Simulation summary

* AlNi3Mn5Mo3 (P3m1, No. 156): GGA-PBE magnetization M 0.04 μ_B/atom
* Ni3TaTi2Ge3 (Amm2, No. 38): GGA-PBE formation energy per atom -0.56 eV per atom
* Bi3Ba5 (P6_3/mcm, No. 193), under uniaxial strain of +1% in the [1-100] direction: GGA-PBEsol volume per atom 43.7 A^3/atom
* Sn2CuAg5 (Pmm2, No. 25), under uniaxial strain of +1% in the [010] direction: r²SCAN unit-cell edge length a 4.722 Å, cell parameter along the b axis 5.954 Å, length of lattice vector c 5.163 Å, mass density 9.612 g/cm^3, average nearest-neighbor distance 2.896 Å, shortest bond length from Sn to its first coordination sphere 2.871 Å
* rock-salt titanium carbide: GFN1-xTB (tight binding) (remark: without LO-TO splitting) highest Γ-point phonon frequency 380 1/cm
* W4S5Se3 (P3m1, No. 156), biaxially strained by -1% in the (0001) plane: PBE+D3(BJ) directionally averaged hole effective mass (harmonic mean) 0.930 m_0, E(ε) − E(0) 3.389 meV/atom, average in-plane stress (σxx + σyy)/2 (tensile > 0) -2.853 GPa
* AlGa3P3As (Cm, No. 8), biaxially strained by +1.5% in the (001) plane: GGA-PBE conduction-band effective mass 0.10 m_0
* PtCo3Ge2Si2 (Pm), at 6 GPa: r²SCAN unit-cell edge length a 5.256 Å, cell parameter along the b axis 3.226 Å, length of lattice vector c 5.969 Å, mass density 9.407 g/cm^3, average nearest-neighbor distance 2.300 Å, shortest bond length from Pt to its first coordination sphere 2.411 Å
* Pt4GeSi3 (Pm), +2% uniaxial strain along [100], other dimensions held: GGA-PBEsol DOS within ~0.2 eV of EF 0.242 states/eV per atom, E(ε) − E(0) 4.790 meV/atom, tension-positive uniaxial stress 4.987 GPa
* TiSi2O6 (C222): DFT-LDA volume per atom 15.2 A^3/atom
* NbTaO5 (I4mm, No. 107): GGA-PBEsol minimum optical phonon frequency ω_min at the Γ point (imaginary modes negative) -176.3 1/cm
* FeSi2 (P4/mmm), +1.5% uniaxial strain along [100]: GGA-PBE calculated band gap 0.00 eV [experimental value: unstrained FeSi2 (beta (orthorhombic), Cmce): band gap 0.81 eV (single crystal, 4 K, optical transmission)]
* SnVSe4, 2D sheet, uniaxial strain of -1% parallel to the shortest primitive vector: GGA-PBEsol DOS within ~0.2 eV of EF 0.395 states/eV per atom, E(ε) − E(0) 0.538 meV/atom, uniaxial stress (tension positive) -0.333 N/m
* Na10EuCd12 (I-43m): PBE+U formation energy per atom -0.07 eV per atom
* AlGa4As5 (I-4m2, No. 119): DFT-LDA conduction-band effective mass 0.04 m_0
* BeSiAs2 (P-6m2): r²SCAN calculated band gap 0.00 eV
* AlGa6P7 (R3m, No. 160), +3% strain along [11-20], no Poisson relaxation: GFN1-xTB (tight binding) E(ε) − E(0) 7.470 meV/atom, tension-positive uniaxial stress 3.464 GPa
* Mg3ZnO4 (P3m1): GGA-PBE unit-cell edge length a 3.277 Å, length of lattice vector c 10.53 Å, mass density 3.429 g/cm^3, average nearest-neighbor distance 1.992 Å, shortest interatomic distance involving Zn 2.009 Å
* Al2In3BN6 (Cm, No. 8): HSE06@PBE calculated band gap 2.02 eV
* zinc-blende indium nitride, at 3 GPa: GGA-PBEsol volume per atom 15.1 A^3/atom [experimental value: InN (P63mc) at ambient pressure: volume 15.39 Å³/atom (diffraction)]
* TiZrPbCaO6 (Amm2, No. 38): LDA+U (remark: doubtful) conduction-band effective mass 0.93 m_0
* TaSnTiS6, 2D sheet: GGA-PBEsol DOS within ~0.2 eV of EF 0.194 states/eV per atom
* AlIrCoTi (P4mm, No. 99): LAK (remark: doubtful: it includes the strain energy of another functional's geometry) formation energy per atom -0.79 eV per atom
* Zn4TeSe3 (P-43m, No. 215): PET-OMAD-S (machine-learned potential) formation energy per atom -0.59 eV per atom